Compound	Space group	Method	Remark	Magnetic moment [μ_B/atom]	experiment
Heusler Mn2VGa	Fm-3m	HSE06+D3	-	1.3	saturation moment per atom 0.47 μB (L21, at 4.2 or 5 K)
tetragonal Cr5Si3	-	AM05	-	0.0	-
cubic Laves phase GdAl2	-	PBE0	-	2.5	saturation moment per atom 2.37 μB (printed per Gd atom)
CdCl2-type nickel dichloride	R-3m	HSEsol	in its own antiferromagnetic order	0.0	-
hcp Co	P63/mmc	rev-vdW-DF2	-	1.6	saturation moment per atom 1.72 μB (bulk)
B27-titanium monoboride	-	vdW-DF3-opt2	-	0.0	-
Na1 O3 Os1	Pnma	r2SCAN+D4	in its own antiferromagnetic order	0.0	-
inverse Heusler Fe2CoSi	F-43m	PBE+D3	-	1.2	saturation moment per atom 1.248 μB (inverse Heusler Xa (Hg2CuTi type))
trichromium dicarbide (Cr3C2)	Pnma	PBE+D3	-	0.0	-
gadolinium monosilicide (GdSi)	Pnma	BEEF-vdW	in its own antiferromagnetic order	0.0	saturation moment per atom 3.65 μB (single crystal, in a saturating field, 4.2 K, pulsed-field magnetization up to 40 T)
bcc caesium	-	DFT (PBE)	-	0.0	-
europium oxysulfate (Eu2O2(SO4))	C2/c	r2SCAN+rVV10	-	1.3	-
Ni12 P7 Yb2	P-6	r2SCAN+D3	-	0.0	-
dioptase (CuSiO3·H2O)	-	revPBE	in its own antiferromagnetic order	0.0	-
Na2 O1 Sb2 Ti2	I4/mmm	vdW-DF3-opt2	-	0.0	-
α-calcium metal	-	AM05	-	0.0	-
rock-salt NbC	Fm-3m	revTPSS	-	0.0	-
ScMn2 Laves phase	-	r2SCAN+D3	-	0.0	-
trieuropium tetrasulfide (Eu3S4)	I-43d	r2SCAN+D3	-	2.7	-
L10 FePt	P4/mmm	vdW-DF3-opt2	in its own antiferromagnetic order	0.0	net moment 1.7 μB/atom
Eu1 P2 Zn2	P-3m1	AM05	-	1.4	saturation moment per atom 1.4 μB (trigonal anti-La2O3 (CaAl2Si2) type, single crystal, in a saturating field, magnetisation versus field)
monoclinic perovskite bismuth manganese trioxide	C2/c	MS2	-	0.8	saturation moment per atom 0.784 μB (monoclinic distorted perovskite, magnetization)
chromium germanium carbide MAX phase	P6_3/mmc	rVV10	in its own antiferromagnetic order	0.0	-
spinel mercury thiochromite	-	r2SCANh	-	0.9	saturation moment per atom 0.78 μB (spinel, in a saturating field, metamagnetic, spiral order in zero field)
lutecium (Lu)	P6_3/mmc	DFT (PBEsol)	-	0.0	-
Au1 Eu1 Sb1	P6_3/mmc	LAK	-	2.3	saturation moment per atom 2.28 μB (single crystal, in a saturating field, along c, Isothermal magnetization at 2 K)
zinc-blende manganese monosulfide	-	AM05	in its own antiferromagnetic order	0.0	-
austenitic Ni2MnGa	-	AM05	-	1.0	saturation moment per atom 1.05 μB
MoF5	C2/m	r2SCAN+rVV10	-	0.0	-
platinum manganese (MnPt)	P4/mmm	PBE0	in its own antiferromagnetic order	0.0	-
C15 GdIr2	-	RPBE	-	2.3	net moment 2.33 μB/atom (roughly, by magnetic measurements)
uranium tetraboride (UB4)	P4/mbm	DFT (PBEsol)	-	0.0	-